Simulation summary

crystal, symmetry, case, theory, remark, result, measured
GdCr3(BO3)4, "R32, no. 155", -, r2SCAN+U, -, density 4.66 g/cm³; energy above competing phases 8 meV/atom, -
YZrSb (yttrium zirconium antimonide), "I4/mmm, no. 139", -, GGA-PBEsol, -, energy of formation -0.90 eV per atom, -
GeHCl3, P21/c, -, r2SCAN+D4, -, lattice energy 41.2 kJ/mol, -
Cs2TlScF6 (cesium thallium scandium fluoride), "I4/m, no. 87", "gap: HSE06, wavelength: 589, thickness: 500", "r2SCAN with independent particles and HSE06's gap, at long wavelengths", -, long-wave refractive index by independent particles 1.61; long-wave birefringence by independent particles 0.001, -
Sr2Ru3RhSi4 (strontium ruthenium rhodium silicide), "C222, no. 21", -, r²SCAN, -, shear modulus 68 GPa; Young's modulus 161 GPa, -
LiAlO2, P41212, -, DD-RSH-CAM, -, calculated excess of the least direct gap over the band gap by DD-RSH-CAM 0.00 eV, -
Li3Fe2PdF12 (lithium iron palladium fluoride), "Cmm2, no. 35", -, r2SCAN+U, the magnetic order is undecided, largest atomic moment 4.06 μB; magnetisation 0.06 T; lead of parallel spins over the best other order -50 meV per magnetic atom, -
EuPtZn2Ge (europium platinum zinc germanide), "I4mm, no. 107", -, r²SCAN, -, density 9.53 g/cm³; energy above competing phases 6 meV/atom; cohesive energy 3.61 eV/atom; states at Fermi level 0.64 per eV per atom, -
BaNi4S4 (barium nickel sulfide), "Cmmm, no. 65", -, r²SCAN, -, energy above competing phases 58 meV/atom; states at Fermi level 0.63 per eV per atom, -
4H-SrMnO3, -, -, r²SCAN, -, largest atomic moment 2.38 μB; magnetisation 0.00 T; lead of parallel spins over the best other order -105 meV per magnetic atom, "SrMnO3 (cubic, Pm-3m): ordered moment 2.6 μB (for Mn, 77 K)"
ScNbPt2Sn2, I-42d, -, GGA-PBE, -, volume 21.2 Å³ per atom, -
Rb2NaScCl6 (rubidium sodium scandium chloride), "Fm-3m, no. 225", -, r2SCAN+rVV10, -, density 2.77 g/cm³; energy above competing phases -11 meV/atom; cohesive energy 3.91 eV/atom, -
RbBiO2, C2/c, -, HSE, -, volume 22.1 Å³ per atom, -
Mn3C, Pnma, -, GGA-PBE, -, net moment 0.00 μB per atom, -
CsNaSe (cesium sodium selenide), "P4/nmm, no. 129", -, r²SCAN, -, volume 33.7 Å³ per atom, volume 33.56 Å³/atom (diffraction)
Mn2F7 (manganese fluoride), "P21/m, no. 11", -, r2SCAN+rVV10, -, largest atomic moment 3.23 μB; magnetisation 0.00 T; lead of parallel spins over the best other order -1 meV per magnetic atom, -